Ta2Sr3O8 in No. 166, +1% strain applied along the [1-100] axis; HSE06@PBE; computed band gap: 5.71 eV
Sc2InTe in P63/mmc, on the lattice of Sc2InSe; DFT (r2SCAN); elastic constant C33: 152.2 GPa; elastic constant C44: 77.38 GPa; Poisson's ratio (Hill average): 0.321; longitudinal speed of sound in a polycrystal: 5.054 km/s; transverse speed of sound in a polycrystal: 2.594 km/s; elastic Debye temperature: 305.9 K
Sn3TiS7Se in No. 160, +1% strain applied along the [0001] axis; LAK (remark: doubtful); hole mass (harmonic mean over directions): 1.008 m_e
CuV5C2 in No. 71; DFT (r2SCAN); density: 6.398 g/cm³; mean distance to the nearest neighbour: 2.148 Å; lattice constant a: 3.089 Å; lattice constant b: 5.301 Å; lattice constant c: 10.85 Å; mean distance from the Cu site to its 10 nearest neighbours: 2.633 Å
CoMo in No. 221; TPSS (remark: not the ground state); density of states within about 0.2 eV of the Fermi level: 1.071 states/eV per atom; mean Fermi velocity: 4.262 10⁵ m/s; spin polarisation near the Fermi level: 1.09 %; largest spin moment on one atom: 1.596 μB
A15 PdV3 in No. 223; DFT (r2SCAN); volume: 13.7 Å³/atom; vs experiment: volume = 14.07 Å³/atom (diffraction)
RhCuF6 in C2/m, C2/m order with 33% unlike pairs; hybrid DFT (HSE06) (remark: doubtful: it includes the strain energy of another functional's geometry); energy relative to the C2/m order with 100% unlike pairs: 65.74 meV/atom
Co6TiGe6 in No. 191; DFT (r2SCAN); density of states within about 0.4 eV of the Fermi level: 0.631 states/eV per atom